## tetragonal SrAl3Si (I4mm, tetragonal)
r2SCAN meta-GGA results
V/N: 21 Å³ per atom

## orthorhombic W3Mn (Cmmm, orthorhombic)
AM05 results
V/N: 14 Å³ per atom

## tetragonal BeCu2Cl4 (I-42m, tetragonal), at 16 GPa
r2SCAN meta-GGA results
V/N: 15 Å³ per atom

## triclinic MgCdGe2P3As (P1, triclinic), +3% uniaxial strain along [010]
r2SCAN meta-GGA results
V/N: 23 Å³ per atom

## AsSeCl (P3m1), at 2 GPa
HSE06+D3 results
V/N: 23 Å³ per atom

## orthorhombic Ti2Nb2C3N (Cmmm, orthorhombic)
HSE12s results
V/N: 10 Å³ per atom

## rhombohedral In2Ga2Se3Te (R3m, rhombohedral)
rVV10 results
V/N: 30 Å³ per atom

## ilmenite-type SnTiO3 (R-3, rhombohedral)
r2SCAN meta-GGA results
V/N: 16 Å³ per atom

## fcc Al
HSE06 hybrid DFT results
V/N: 16 Å³ per atom
expt.: volume 16.60 Å³/atom (diffraction)

## Sn2SSeTe2 (P3m1), +1% biaxial strain in the (0001) plane
optB86b-vdW results
V/N: 27 Å³ per atom

## LaCuAl2Ga (I4mm)
r2SCAN meta-GGA results
V/N: 19 Å³ per atom

## monoclinic Ge2O3 (P2_1/c, monoclinic)
DFT (PBEsol) results
V/N: 11 Å³ per atom

## orthorhombic Ti3W (Immm, orthorhombic)
TM results
V/N: 17 Å³ per atom

## monoclinic Sc4GaN5 (C2/m, monoclinic)
PET-OMat-S (machine-learned potential) results
V/N: 11 Å³ per atom

## orthorhombic SiGe (Iba2, orthorhombic)
PET-OMat-S (machine-learned potential) results
V/N: 20 Å³ per atom

## monoclinic Sn3Si6C (Cm, monoclinic)
DFT (PBEsol) results
V/N: 22 Å³ per atom

## TiCu2 (Cmcm)
r2SCAN meta-GGA results
V/N: 13 Å³ per atom

## WRuAl2 (P4/mmm)
vdW-DF-cx results
V/N: 15 Å³ per atom

## Na2LiGaI4 (I4/mmm)
HISS+SOC results
V/N: 33 Å³ per atom

## M'-LuTaO4 (P2/c), +2.4% biaxial strain in the (100) plane
DFT (PBEsol) results
V/N: 12 Å³ per atom
expt.: unstrained LuTaO4 (P2/c): volume 11.92 Å³/atom (diffraction)

## hexagonal Ti4InC2P (P-6m2, hexagonal)
r2SCAN+SOC results
V/N: 14 Å³ per atom

## InAl2P3 (Imm2)
r2SCAN meta-GGA results
V/N: 22 Å³ per atom

## orthorhombic HOF (P2_12_12_1, orthorhombic), at 2 GPa
HSE06+D3 results
V/N: 9 Å³ per atom

## orthorhombic AlCoRhNi (Pmmm, orthorhombic)
r2SCAN meta-GGA results
remark: doubtful
V/N: 12 Å³ per atom

## monoclinic Mg2Bi3As (C2, monoclinic)
HSE06 hybrid DFT results
V/N: 31 Å³ per atom

## orthorhombic TiMoCN (Pmm2, orthorhombic)
r2SCAN+SOC results
V/N: 10 Å³ per atom

## NbTiC2 (P4/mmm)
r2SCAN-L results
V/N: 11 Å³ per atom

## tetragonal Ta4NiCo (I422, tetragonal), +1% uniaxial strain along [001]
DFT (PBEsol) results
V/N: 15 Å³ per atom

## MgHgS2 (Cm)
MACE-MPA-0 (machine-learned potential) results
V/N: 25 Å³ per atom

## CaCu2Si2N (Fmmm)
PET-OMAD-S (machine-learned potential) results
V/N: 14 Å³ per atom

## Ta2Pb (I4/mmm)
HSE06 hybrid DFT results
V/N: 20 Å³ per atom

## orthorhombic BaMg2O3 (Immm, orthorhombic), at 8 GPa
PET-MAD-S 1.6 (machine-learned potential) results
V/N: 12 Å³ per atom